Computed values

When cubic nickel orthosilicate (No. 227) (-1.6% biaxial strain in the (110) plane) is calculated with rigid-ion Morse (force field) (remark: without LO-TO splitting), the ω_max(Γ) is 915 cm-1. Experiment gives unstrained Ni2SiO4 (Fd-3m) a highest zone-centre phonon of 848 cm⁻¹ (Raman).
We ran HSE06 on orthorhombic Ni2AuZn (No. 65) (remark: without LO-TO splitting) and found that its ω_max(Γ) is 257 cm-1.